Calculated properties

Formula & Symmetry & lab value & Method & Volume [Å³/atom] \\
\hline
vanadium tin arsenide VSnAs₂ & C2/m & - & r2SCAN+rVV10 & 19.0 \\
strontium tungsten germanide SrW₅Ge₃ & P1̄ & - & r2SCAN meta-GGA & 19.4 \\
titanium iridium phosphide TiIrP & F4̄3m & - & HSEsol & 15.5 \\
intermetallic FePd₂Cu & P4/mmm & - & r2SCAN meta-GGA & 13.5 \\
iron titanium tin oxide FeTiSnO₆ & P4̄2₁m & - & r2SCAN+U+rVV10 & 10.8 \\
Ti₂GeWN₆ & Pna2₁ & - & r2SCAN meta-GGA & 10.9 \\
iron scandium titanium oxide FeScTiO₅ & P1̄ & - & r2SCAN+U & 11.4 \\
Y2PtP2S & Pm & - & r2SCAN+rVV10 & 19.4 \\
Ruddlesden-Popper Ba2SnO4 & I4/mmm & volume = 16.17 Å³/atom (diffraction) & r2SCAN meta-GGA & 16.4 \\
ordered MnHg₀.₅Cd₀.₅ & I4/mmm & - & r2SCAN meta-GGA & 18.0 \\
Si₂OF₆ & R3̄ & - & r2SCAN meta-GGA & 14.0 \\
SrCdHf2O6 & Cmcm & - & r2SCAN meta-GGA & 13.1 \\